Q: What does PET-OMAD-S (machine-learned potential) give for Cs2F6Pd in Fm-3m?
A: The volume is 20.1 Å³ per atom.
In experiments on it, the volume is 20.25 Å³/atom (diffraction).

Q: What does MACE-MPA-0 (machine-learned potential) give for Br2CaH12O6 in P321 (+1% uniaxial strain along [0001], other dimensions held)?
A: The energy relative to the unstrained cell is 0.099 meV/atom and the uniaxial stress, positive in tension is 0.279 GPa.

Task: estimate the MACE-MPA-0 (machine-learned potential) result for BaHf2O6Sn in Pmm2.
Answer: formation energy -3.10 eV per atom

Q: What does DFT (PBE) give for In2N5Sc2Y in Imm2 (+1% uniaxial strain along [100])?
A: The calculated smallest direct gap is 1.036 eV.

Q: What does DFT-LDA give for ordered Ge0.875Si0.125 in P3m1 (remark: without LO-TO splitting)?
A: The highest zone-center phonon is 399 cm⁻¹.

Q: What does GFN1-xTB (tight binding) give for S2SeTi3 in P-6m2 (+1% uniaxial strain along [0001])?
A: The density of states within about 0.2 eV of the Fermi level is 2.469 states/eV per atom, the energy relative to the unstrained cell is -0.165 meV/atom and the uniaxial stress, positive in tension is 1.126 GPa.

Q: What does GFN1-xTB (tight binding) give for GaAs in Pa-3 (on the lattice of InAs)?
A: The longitudinal speed of sound in a polycrystal is 3.641 km/s, the transverse speed of sound in a polycrystal is 2.109 km/s and the elastic Debye temperature is 241.5 K.
In the lab, unstrained GaAs (F-43m) shows a longitudinal speed of sound of 5.24 km/s, a transverse speed of sound of 3.35 km/s (single crystal, 300 K, piezoelectrically active shear mode) and a Debye temperature of 344 K (0 K).

Task: estimate the DFT (PBEsol) result for Ge6Se5Te in Cm.
Answer: volume 22.5 Å³ per atom

Q: What does PBE+U give for Sr3Ru2CrO9 in Cmcm?
A: The lattice constant a is 5.622 Å, the lattice constant b is 9.706 Å and the lattice constant c is 13.88 Å.

Task: estimate the DFT (PBEsol) result for a nanosheet of Hf3Se8V (remark: doubtful).
Answer: lattice constant a 7.192 Å, mean distance to the nearest neighbour 2.572 Å and height between the outermost atoms 3.258 Å

Q: What does r2SCAN meta-GGA give for Ge7Si4Sn3 in R3m (+0.5% biaxial strain in the (0001) plane)?
A: The energy relative to the unstrained cell is 0.578 meV/atom and the mean in-plane stress, positive in tension is 0.765 GPa.

Q: What does r2SCAN meta-GGA give for TiSiN in I41md?
A: The magnetic moment is 0.30 μB per atom.